{"formula": "orthorhombic Sb2Se3", "sg": "Pnma", "xc": "revPBE", "remark": "it relaxed far from the starting structure", "formation enthalpy [eV/atom]": -0.24, "observed": "formation enthalpy = -128.7 kJ/mol (298.15 K, weighted average of two determinations, calorimetry)"}
{"formula": "CoP3", "sg": "Im-3", "xc": "vdW-DF3-opt2", "formation enthalpy [eV/atom]": -0.56, "observed": "formation enthalpy = -204.7 kJ/mol (298 K, relative to white phosphorus)"}
{"formula": "TiOCl", "sg": "Pmmn", "xc": "revPBE+D3", "cell parameter a [Å]": 3.218, "cell parameter along the b axis [Å]": 3.980, "c-axis length [Å]": 7.308, "observed": "a = 3.365 Å (short in-plane axis, on the paper's own axes)"}
{"formula": "CuSO4·5H2O", "sg": "P-1", "xc": "r2SCAN+U+rVV10", "cell parameter a [Å]": 5.956, "cell parameter along the b axis [Å]": 6.019, "c-axis length [Å]": 10.435, "interaxial angle alpha [degrees]": 77.10, "∠(a, c) [degrees]": 82.51, "unit-cell parameter γ [degrees]": 72.40, "observed": "a = 5.968, b = 6.096, c = 10.637 Å (single crystal, 100 K, single-crystal X-ray diffraction, on the paper's own axes)"}
{"formula": "Pb7O4(BO3)Br3", "sg": "#15", "xc": "r²SCAN", "calculated energy band gap [eV]": 2.30}
{"formula": "B1 CeS", "xc": "PBE", "isotropic shear modulus [GPa]": 51.5, "E_iso [GPa]": 126, "isotropic Poisson's ratio": 0.227, "elastic constant C11 [GPa]": 220, "elastic constant C12 [GPa]": 5.3, "elastic constant C13 [GPa]": 5.3}
{"formula": "BeAl2O4", "sg": "#62", "xc": "rev-vdW-DF2", "elastic constant C33 [GPa]": 497, "elastic constant C44 [GPa]": 139, "elastic constant C66 [GPa]": 138}
{"formula": "Ca2N", "sg": "#166", "xc": "MS2", "formation enthalpy [eV/atom]": -0.77}
{"formula": "layered LiVO2", "sg": "#166", "xc": "r²SCAN", "atomization energy per atom [eV/atom]": 5.53}
{"formula": "CoPS3", "sg": "#12", "xc": "B3LYP", "remark": "it relaxed far from the starting structure; in its own antiferromagnetic order", "net magnetization [μB per atom]": 0.00}
{"formula": "hexagonal close-packed Tm", "xc": "vdW-DF2", "remark": "4f moments left out", "spin moment per Tm atom [μ_B]": 0.00, "observed": "ordered moment = 7 μB (hexagonal, for Tm, neutron diffraction)"}
{"formula": "A15 Nb3Au", "xc": "vdW-DF3-opt2", "formation enthalpy [eV/atom]": -0.11}
{"formula": "alpha-AgGaO2", "sg": "R-3m", "xc": "optB86b-vdW", "formation enthalpy [eV/atom]": -1.35}
{"formula": "NiNb2O6", "sg": "Pbcn", "xc": "revPBE", "net magnetization [μB per atom]": 0.22}
{"formula": "ReO3-type ScF3", "xc": "SCAN", "elastic constant C33 [GPa]": 275, "elastic constant C44 [GPa]": 19.3, "elastic constant C66 [GPa]": 19.3}
{"formula": "Y3Ga5O12 garnet", "xc": "r2SCAN+D3", "calculated E_g^dir [eV]": 4.33, "observed": "optical gap = 5.93 eV (8 K, host exciton peak)"}
{"formula": "cubic Cs2AgBiCl6", "xc": "r2SCANh", "calculated energy band gap [eV]": 2.85, "observed": "optical gap = 2.61 eV (UV-vis absorption)"}
{"formula": "Rb3Ti3O(PO4)3(P2O7)", "sg": "#29", "xc": "PBE", "calculated E_g^dir [eV]": 2.65, "observed": "band gap = 3.54 eV (orthorhombic, UV-Vis diffuse reflectance)"}
{"formula": "BaZnF4", "sg": "#36", "xc": "vdW-DF2", "K_0 [GPa]": 55}
{"formula": "B2 YIr", "xc": "HSE06", "remark": "in its own antiferromagnetic order", "net magnetization [μB per atom]": 0.00}
{"formula": "KNb3O8", "sg": "#63", "xc": "PBEsol", "formation enthalpy [eV/atom]": -2.67}
{"formula": "BaGa2Si2O8", "sg": "#15", "xc": "B3LYP", "remark": "of the electrons alone, at long wavelengths", "optical refractive index": 1.61, "refractive index anisotropy (Δn)": 0.0140}
{"formula": "γ-Sn3N4", "xc": "r2SCAN0", "formation enthalpy [eV/atom]": 0.12}
{"formula": "ReCl3", "sg": "#166", "xc": "r2SCAN+D4", "formation enthalpy [eV/atom]": -0.91, "observed": "formation enthalpy = -264 kJ/mol (298 K)"}